Calculations on BaCo2Sb2 (I4/mmm) with HSE (remark: doubtful: it relaxed to a cell whose proportions differ from the given one's by over 8%; without LO-TO splitting) yield a highest-frequency Γ mode without LO–TO splitting of 198 cm⁻¹.
With GGA-PBEsol, we obtain for triclinic AlPS$_{2}$Se$_{2}$ (No. 1) a lowest zone-center optical phonon frequency (negative if imaginary) of 69.71 cm⁻¹, an average ε$_{∞}$ of 6.334 and a directionally averaged long-wavelength refractive index of 2.517.
Calculations on monoclinic Ga$_{3}$AlPN$_{3}$ (No. 6) with HSE yield an average bond length from P to its 4 closest atoms of 2.238 angstrom and an average bond length from N to its 4 closest atoms of 1.986 angstrom.
Calculations on kesterite-type Cu$_{2}$ZnSnS$_{4}$ (-4.5% [001] uniaxial strain, lateral dimensions fixed) with r²SCAN yield a total energy per atom referenced to zero strain of 13.47 meV atom⁻¹ and a uniaxial stress (tension positive) of -4.962 GPa.
With r²SCAN, we obtain for Ta2Hf2MoP5 (P-6m2) a phonon resistivity ρ$_{ph}$ perpendicular to c at T = 300 K of 62.03 μΩ·cm, a 300 K lattice-scattering resistivity along c of 484.6 μΩ·cm, a total EPC strength λ of 0.531 and an average distance an electron travels between collisions at 300 K of 2.563 nm.
With r²SCAN, we obtain for tetragonal Sc$_{2}$NiIn (No. 123) a V/N of 19 Å^3/atom.
Experiment gives unstrained Cu2ZnSnSe4 (I-42m) a volume of 22.93 Å³/atom (diffraction). Calculations on stannite Cu$_{2}$ZnSnSe$_{4}$ (ε$_{biax}$ = +1% in the (110) plane) with r²SCAN+D3(BJ) yield a V/N of 23 Å^3/atom.
When Si0.5Ge0.5 (alloy, amorphous) is measured, the optical gap is 1.43 eV (film, hydrogenated a-Si,Ge:H, about 50 at.% Ge, magnetron sputtered, Tauc plot). Calculations on rhombohedral SiGe (No. 166) with HSE yield a calculated band gap E$_{g}$ of 0.9 eV.
With optB86b-vdW, we obtain for Na2Cd2SSe2 (C2/m) a m$_{e}$* of 0.17 m0.
Experiment gives NaInS2 (R-3m) a volume of 20.76 Å³/atom (diffraction). Calculations on NaInS2 (C2) with GGA-PBEsol yield a V/N of 23 Å^3/atom.
With r²SCAN, we obtain for tetragonal La$_{4}$Co$_{2}$Zn$_{2}$BC (No. 139) a formation energy from the elements of -0.2 eV atom⁻¹.
With vdW-DF-C09, we obtain for La3YP4 (Pm-3m) (remark: doubtful: it includes the strain energy of another functional's geometry) a mixing energy relative to LaP and YP in the Fm-3m structure of 36.89 meV atom⁻¹.
With r²SCAN, we obtain for monoclinic Ag$_{2}$B$_{2}$TeS$_{2}$Se (No. 5) (ε$_{biax}$ = +3.6% in the (001) plane) a total energy per atom referenced to zero strain of 14.33 meV atom⁻¹ and an average in-plane stress (σ$_{xx}$ + σ$_{yy}$)/2 (tensile > 0) of 3.200 GPa.
With r²SCAN-L, we obtain for LaSi2TaO8 (I-4) (remark: doubtful) a m$_{e}$* of 3.89 m0.
With HSE, we obtain for tetragonal SrNiSi (No. 129) a density of electronic states g(E) within roughly 0.4 eV on either side of the Fermi level of 0.510 states/eV per atom and a highest zone-center phonon frequency of the computed cell of 353.1 cm⁻¹.
With r²SCAN, we obtain for monoclinic BaSrMgB$_{2}$S$_{6}$ (No. 8) (ε$_{biax}$ = +1% in the (100) plane) a lowest zone-center optical phonon frequency (negative if imaginary) of -47.49 cm⁻¹, an average ε$_{∞}$ of 4.646 and a directionally averaged long-wavelength refractive index of 2.156.